{"formula": "GaAl₃P₃As", "sg": "P3m1, trigonal", "case": "(11-20) slab, 7.8 Å thick", "xc": "HISS", "calculated minimum direct band gap [eV]": 2.842}
{"formula": "VRuO3", "sg": "P-1", "case": "(010) surface, 4.2 Å film", "xc": "DFT-PBEsol", "remark": "doubtful: the gap is so narrow that the bands may be crossed or inverted", "calculated minimum direct band gap [eV]": 0.118}
{"formula": "CaAs₂", "sg": "Pnma, orthorhombic", "case": "(010) slab, 9.4 Å thick", "xc": "DFT-HSE06", "calculated minimum direct band gap [eV]": 1.385}
{"formula": "SrH₂S₂", "sg": "P-3m1, trigonal", "case": "2D sheet, 4-layer slab", "xc": "rVV10", "calculated minimum direct band gap [eV]": 3.429}
{"formula": "CdHgTe2", "sg": "Pnma", "case": "(001) surface, 6.0 Å film", "xc": "DFT-HSE06", "calculated minimum direct band gap [eV]": 1.215}
{"formula": "Al2PSb", "sg": "R3m", "case": "(11-20) surface, 8.2 Å film", "xc": "r2SCAN+D3(BJ)-ATM+SOC", "calculated minimum direct band gap [eV]": 1.367}
{"formula": "Rb₂CdO₂", "sg": "Pbcn, orthorhombic", "xc": "DFT-r2SCAN", "calculated minimum direct band gap [eV]": 1.845}
{"formula": "Au3In4Bi3", "sg": "P3m1", "case": "(11-20) surface, 4.4 Å film", "xc": "DFT-HSE06", "remark": "doubtful", "calculated minimum direct band gap [eV]": 0.424}
{"formula": "Ba₂Se₃", "sg": "I4₁md, tetragonal", "xc": "HISS+SOC", "calculated minimum direct band gap [eV]": 1.962}
{"formula": "stannous chloride", "sg": "C2/m, monoclinic", "lab value": "SnCl2 (Pnma): band gap 3.9 eV", "xc": "r2SCAN+rVV10", "calculated minimum direct band gap [eV]": 2.646}
{"formula": "yttrium niobate", "sg": "P2/c, monoclinic", "case": "(010) slab, 5.4 Å thick", "lab value": "bulk YNbO4 (C2/c): band gap 4.1 eV (powder, absorption edge and luminescence excitation)", "xc": "HSEsol", "calculated minimum direct band gap [eV]": 5.544}
{"formula": "BeZnS₂", "sg": "Pna2₁, orthorhombic", "case": "(100) slab, 9.3 Å thick", "xc": "HISS", "calculated minimum direct band gap [eV]": 4.853}
{"formula": "Ga2PSb", "sg": "Cm", "case": "(010) surface, 8.2 Å film", "xc": "DFT-HSE06", "calculated minimum direct band gap [eV]": 1.946}
{"formula": "Cs₂Ni₃Te₄", "sg": "Fmmm, orthorhombic", "xc": "DFT-HSE06", "calculated minimum direct band gap [eV]": 1.780}
{"formula": "CuP₂BiSe₆", "sg": "R-3, rhombohedral", "case": "2D sheet, 2-layer slab", "lab value": "bulk CuP2BiSe6 (P-31c): band gap 1.2 eV (powder, 295 K, diffuse reflectance)", "xc": "vdW-DF3-opt2", "calculated minimum direct band gap [eV]": 1.392}
{"formula": "SrCaNF", "sg": "R3m, rhombohedral", "case": "(11-20) slab, 10.8 Å thick", "xc": "DFT-HSE06", "calculated minimum direct band gap [eV]": 1.614}
{"formula": "B₂PAs", "sg": "I-42d, tetragonal", "case": "(110) slab, 6.6 Å thick", "xc": "TASK", "calculated minimum direct band gap [eV]": 1.588}
{"formula": "orthorhombic magnesium tin nitride", "case": "(100) slab, 8.9 Å thick", "lab value": "bulk MgSnN2 (alloy, Fm-3m): band gap 2.3 eV", "xc": "DFT-HSE06", "calculated minimum direct band gap [eV]": 1.343}
{"formula": "Ga₂GeS", "sg": "I-42d, tetragonal", "case": "(110) slab, 7.9 Å thick", "xc": "DFT-HSE06", "calculated minimum direct band gap [eV]": 1.770}
{"formula": "MgLaCuP₂", "sg": "P3m1, trigonal", "case": "(11-20) slab, 4.1 Å thick", "xc": "DFT-HSE06", "calculated minimum direct band gap [eV]": 1.908}
{"formula": "copper indium sulfide", "case": "film, in (010) orientation,, slab thickness of about 8 Å, indexed in the ordered cell, S atoms nearest the surface replaced with Te", "xc": "MGGAC", "calculated minimum direct band gap [eV]": 1.461}
{"formula": "chalcopyrite zinc tin nitride", "xc": "r2SCAN+SOC", "calculated minimum direct band gap [eV]": 0.383}
{"formula": "AsSeCl", "sg": "C2/m, monoclinic", "case": "2D sheet, 2-layer slab", "xc": "DFT-r2SCAN", "calculated minimum direct band gap [eV]": 1.433}
{"formula": "mercury selenide", "sg": "Pnma, orthorhombic", "lab value": "HgSe (F-43m): band gap 0.0 eV (zero-gap material)", "xc": "rVV10", "remark": "doubtful: the gap is so narrow that the bands may be crossed or inverted", "calculated minimum direct band gap [eV]": 0.094}
{"formula": "CsKO", "sg": "C2/m, monoclinic", "case": "(001) slab, 13.5 Å thick", "xc": "HISS+SOC", "calculated minimum direct band gap [eV]": 1.883}
{"formula": "TlCuSe", "sg": "P4/nmm, tetragonal", "xc": "DFT-HSE06", "calculated minimum direct band gap [eV]": 1.544}
{"formula": "GaAlBi₂", "sg": "R3m, rhombohedral", "case": "(11-20) slab, 4.5 Å thick", "xc": "DFT-HSE06", "calculated minimum direct band gap [eV]": 1.703}
{"formula": "SrO", "sg": "P63/mmc", "lab value": "SrO (NaCl type, Fm-3m): smallest direct gap 5.79 eV (single crystal, 2 K, direct gap at X point)", "xc": "rVV10", "calculated minimum direct band gap [eV]": 2.339}
{"formula": "Ba₂SrS₃", "sg": "Immm, orthorhombic", "case": "(010) slab, 9.3 Å thick", "xc": "DFT-HSE06", "calculated minimum direct band gap [eV]": 3.216}
{"formula": "K₂Ag₂GeSe₄", "sg": "Fddd, orthorhombic", "xc": "MS0", "calculated minimum direct band gap [eV]": 1.532}
{"formula": "ScNbO4", "sg": "C2/m", "lab value": "ScNbO4 (monoclinic wolframite-type, P2/c): band gap 4.8 eV (powder, UV-vis diffuse reflectance)", "xc": "DFT-PBEsol", "calculated minimum direct band gap [eV]": 3.723}
{"formula": "cesium magnesium iodide", "sg": "P6₃/mmc, hexagonal", "case": "(10-10) slab, 21.1 Å thick", "lab value": "bulk CsMgI3 (CsNiCl3 type, P63/mmc): band gap 4.8 eV (approximate value)", "xc": "sX-LDA", "calculated minimum direct band gap [eV]": 3.848}